Crystal & Symmetry & Case & Theory & Calculated band gap [eV] & observed \\
\hline
LaPdBi2 & - & (101) thin film, thickness t ≈ 8 Å (ordered-cell indices), Pb substitution at the outermost Bi sites & HSE06 hybrid DFT & 0.00 & - \\
RuNiSi & - & (001) film, about 10 Å thick (on the ordered crystal's own axes), with Co for the outermost Ni & HSE06 hybrid DFT & 0.00 & - \\
BaGd2PdO5 & P4/mbm & - & HSE03 & 3.77 & - \\
Nb8Au (110) & I4/mmm & film 13.7 angstroms in thickness & r2SCAN meta-GGA & 0.00 & - \\
ordered ZnS0.2Se0.8 & I-4 & - & DSH & 3.07 & ZnS0.2Se0.8 (P63mc): band gap = 2.84 eV (nanostructure, UV-vis absorption edge) \\
MgZr2 (10-11) & C2/m & film 5.5 angstroms in thickness & DFT-LDA & 0.00 & - \\
ordered Cd0.75Zn0.25Te & I-42m & - & DSH & 1.93 & - \\
YCu2O4 & I41/a & - & HSE06 hybrid DFT & 0.00 & - \\
ScAg2Zn (110) & P4mm & film 7.0 angstroms in thickness & HSE06 hybrid DFT & 0.00 & - \\
GaSBr & Pmn2_1 & 2D slab, 3-layer slab & TASK & 3.61 & - \\
IrRhNi2 (100) & I-4m2 & film 7.2 angstroms in thickness & PBEsol+DMFT & 0.00 & - \\
Sc3Ru3BP2 (10-10) & P-62m & film 5.6 angstroms in thickness & HSE06 hybrid DFT & 0.00 & - \\
Cs6Ag3AuI2 & C2 & - & PBE0 & 2.74 & - \\
HfVS2Se2 & Cm & - & HSEsol & 0.00 & - \\
Li6SnSi2F18 & P3 & - & r2SCAN+D3(BJ) & 7.13 & - \\
CrAg8 & I4/mmm & - & DFT (PBEsol) & 0.00 & - \\